Calculated properties

In the lab, unstrained SrSnO3 (Pnma) shows a volume of 13.13 Å³/atom (diffraction).
Q: What does r2SCAN give for SrSnO3 (Imma) (+3.6% uniaxial strain along [010])?
A: The atomic volume is 13.6 Å³ per atom.

Task: estimate the RS-DDH result for BeGa2Te4 (I-4) (-1% biaxial strain in the (001) plane).
Answer: calculated Eg^dir 1.761 eV

Task: estimate the r2SCAN result for Y3CuSe6 (P-1) (+2% uniaxial strain along [001]).
Answer: atomic volume 25.5 Å³ per atom

Task: estimate the MS0 result for Sn4SSe3 (C2/m).
Answer: atomic volume 26.4 Å³ per atom

Q: What does PBEsol give for BeCd3Te4 (I-42m) (+3.38% shear strain between [100] and [001])?
A: The strain-induced change in total energy is 2.700 meV per atom and the shear stress τ is 0.841 GPa.

Task: estimate the LDA result for K2NiF4 (I4/mmm) (remark: not the ground state).
Answer: ΔEf -2.49 eV per atom

Task: estimate the r2SCAN result for Zn8AlGa (C2/m) (-1.5% biaxial strain in the (001) plane, other dimensions held).
Answer: mean density of states in a window of roughly ±0.2 eV centred on EF 0.272 states/eV per atom and average in-plane stress (σxx + σyy)/2 (tensile > 0) -3.158 GPa

Q: What does RPA@r2SCAN give for Cu2AlBO4 (I-4)?
A: The ΔEf is -1.97 eV per atom.

Task: estimate the PET-OMat-S (machine-learned potential) result for CaYSe2 (Imma).
Answer: ΔEf -1.88 eV per atom

Q: What does HSE06 give for YZrNO2 (I2_12_12_1) (at 8 GPa)?
A: The calculated Eg^dir is 4.082 eV and the harmonic average of the effective mass of holes over crystal directions is 1.010 m₀.

Task: estimate the r2SCAN result for ScPd2Ni (P4/mmm) (spins ferromagnetic).
Answer: mean density of states in a window of roughly ±0.4 eV centred on EF 0.673 states/eV per atom, electron spin polarization in an energy window around EF -43.70 % and largest single-site spin moment (m_max) 0.412 μ_B

Q: What does r2SCAN+rVV10 give for TiMo2SSe5 (P3m1)?
A: The atomic volume is 20.5 Å³ per atom.

Measurements on PdSe2 (Pbca) find a volume of 21.20 Å³/atom (diffraction).
Q: What does HSEsol give for 1T-PdSe2?
A: The atomic volume is 19.1 Å³ per atom.

Task: estimate the PET-OMat-S (machine-learned potential) result for Ti5Pd2 (I4/mmm) (remark: without LO-TO splitting).
Answer: highest optical phonon frequency at Γ 270 1/cm

Task: estimate the r2SCAN result for ZnTiF6 (R-3).
Answer: ΔEf -3.29 eV per atom

Task: estimate the PBEsol result for HfPdAg (I4mm).
Answer: mean density of states in a window of roughly ±0.2 eV centred on EF 0.371 states/eV per atom, average Fermi velocity 5.322 10⁵ m/s, polycrystalline shear modulus in the Voigt-Reuss-Hill approximation 58.45 GPa, modulus of elasticity (Hill average) 156.3 GPa, elastic constant C11 200.6 GPa and elastic constant C12 164.7 GPa

Q: What does r2SCAN give for FeNi7B4 (Cmm2) (+1.5% shear strain between [001] and [010])?
A: The mean density of states in a window of roughly ±0.4 eV centred on EF is 0.625 states/eV per atom, the electron spin polarization in an energy window around EF is -17.62 % and the largest single-site spin moment (m_max) is 2.426 μ_B.

Q: What does WC give for Co2AgAl4 (R-3m) (spins ferromagnetic)?
A: The total magnetic moment per atom is 0.16 μB per atom.

Task: estimate the r2SCAN result for an ultrathin sheet of GeSb2Te4 (+2% uniaxial strain along a shortest lattice vector).
Answer: harmonic average of the effective mass of holes over crystal directions 0.225 m₀

Q: What does r2SCAN give for Cr2GaN (R3m)?
A: The atomic volume is 11.7 Å³ per atom.

Q: What does r2SCAN give for Sc3Pt2Ga (Immm) (-1% biaxial strain in the (010) plane)?
A: The calculated Eg is 0.00 eV.

Q: What does PET-OMAD-S (machine-learned potential) give for BeHg2SSe2 (Imm2)?
A: The lowest zone-center optical phonon frequency (negative if imaginary) is 26.25 1/cm.

Q: What does r2SCAN give for PtPd5 (C2/m)?
A: The atomic volume is 15.0 Å³ per atom.

Q: What does HSE06 give for Fe2Te3O12 (P2_1/c) (remark: not the ground state)?
A: The atomic volume is 15.6 Å³ per atom.